Calculated properties

Calculations on GeSb2S4 (I-4m2) with r²SCAN yield a cell volume per atom of 23.0 Å³ per atom. With EAM (force field), we obtain for Pt2Co3 (P-3m1) a bulk modulus B0 of 216 GPa. Calculations on CoCuCl3 (Cmc2_1) with PBEsol+DMFT yield a maximum long-time d-shell magnetic moment in the paramagnetic phase of 2.876 μ_B and a max. instantaneous d moment of 2.900 μ_B. With HSE06, we obtain for rhombohedral TbOF a magnetization M of 2.00 Bohr magnetons per atom. With BEEF-vdW, we obtain for Hg5Pb2SeTe6 (R3m) an electronic DOS in a window of about ±0.4 eV centered on the Fermi energy of 0.420 states/eV per atom. With MACE-MPA-0 (machine-learned potential), we obtain for ZnAl2C (R-3m) (remark: without LO-TO splitting) a highest-frequency Γ mode without LO–TO splitting of 502 cm^-1. Calculations on C2H5NO2 (P1) (at 4 GPa) with optPBE-vdW yield a cell volume per atom of 7.0 Å³ per atom. Measurements on C2H5NO2 (P1) at ambient pressure find a volume of 7.79 Å³/atom (290 K, diffraction). With SevenNet-l3i5 (machine-learned potential), we obtain for In2AgSc (Fm-3m) a cell volume per atom of 21.6 Å³ per atom. Calculations on AgAlO2 (Pna21) (+1% biaxial strain in the (001) plane) with PBEsol yield a cell volume per atom of 12.7 Å³ per atom. As measured, unstrained AgAlO2 (Pna21) has a volume of 12.73 Å³/atom (diffraction). With r2SCAN+D3(BJ), we obtain for CdPbCu4O6 (Pmm2) an electronic DOS in a window of about ±0.4 eV centered on the Fermi energy of 0.306 states/eV per atom. With vdW-DF2, we obtain for Pt5SSe8Te (P3m1) (+2.25% biaxial strain in the (0001) plane, other dimensions held) a theoretical energy band gap of 0.00 eV. With GW (G0W0@r2SCAN), we obtain for Cs3SF (Pm-3m) (on the lattice of Rb3SF) (remark: doubtful: the result may have an error that comes from the set-up or the analysis) a median photon energy hν for optical transitions of 9.734 eV. Calculations on Ni3N (P6_322) with vdW-DF2 yield a theoretical energy band gap of 0.00 eV. With WC, we obtain for Ni3VSe4 (P-42m) (-1% biaxial strain in the (001) plane) an electronic DOS in a window of about ±0.2 eV centered on the Fermi energy of 1.021 states/eV per atom. Calculations on Sn2BiNaO6 (C2/m) with HSE06 yield a ⟨dNN⟩ (Sn site, 5-fold coordination) of 2.034 Å. With PET-OMat-S (machine-learned potential), we obtain for LaCu3Sb2 (P-3m1) a cell volume per atom of 20.4 Å³ per atom.